Simulation summary

Compound, Space group, System, Method, Remark, Volume [Å³ per atom], expt.
Rb2K2Mg2SnSi, "Amm2, no. 38", -, DFT-PBEsol, -, 38, -
NbVB6, Cm, -, DFT-HSE06, -, 8, -
Ti2Co4GaAl, "I-4m2, no. 119", -, DFT-r2SCAN, doubtful, 12, -
UNi5, "F-43m, no. 216", +1.5% biaxial strain in the (111) plane, DFT-PBEsol, -, 13, -
InPS, "C2/m, no. 12", -, rev-vdW-DF2, -, 25, -
MoW6, C2/m, -, DFT-PBEsol, -, 16, -
MgZn4S4Te, "Imm2, no. 44", -, DFT-HSE06, -, 22, -
Cd4SSeTe2, Pmm2, -, DFT-PBEsol, -, 30, -
Ta2AlC MAX phase, -, at 10 GPa, DFT-r2SCAN, -, 14, -
Cs2PdF3Br, "Amm2, no. 38", -, DFT-r2SCAN, -, 26, -
Sc6As4SeS, "C2, no. 5", -, DFT-PBEsol, -, 19, -
C6H12Se2, P-1, at 1.5 GPa, PET-MAD-S 1.6+D3(BJ) (machine-learned potential), -, 9, -
AuAg4, "I4/mmm, no. 139", -, DFT-r2SCAN, -, 17, -
MnFePt3Ni3, "C2/m, no. 12", -, DFT-HSE06, -, 14, -
Rb2SiH6, "Fm-3m, no. 225", -2% biaxial strain in the (111) plane, PET-OMAD-S (machine-learned potential), -, 14, -
CuAgCrO4, "I-4, no. 82", -, DFT-HSE06, -, 16, -
ScIn3AlN5, Imm2, +1% biaxial strain in the (001) plane, DFT-r2SCAN, -, 14, -
Sn2Pb2GeSTe4, "Imm2, no. 44", +0.5% biaxial strain in the (001) plane, DFT-PBEsol, -, 30, -
NiAs-type NbS, "P6_3/mmc, no. 194", -, DFT-r2SCAN, -, 16, volume = 15.42 Å³/atom (diffraction)
In5SbS4Te5, P3m1, -, rev-vdW-DF2, -, 27, -
PdNi3, "Imm2, no. 44", spins alternating (100) planes, DFT-PBEsol, -, 12, -
Mg2ZnHgSe4, "Cm, no. 8", +1% uniaxial strain along [100], BEEF-vdW, -, 28, -
wurtzite ZnS, P63mc, -, DFT-r2SCAN, -, 20, volume = 19.81 Å³/atom (diffraction)
Y2O, "P-3m1, no. 164", -, DFT-r2SCAN, -, 21, -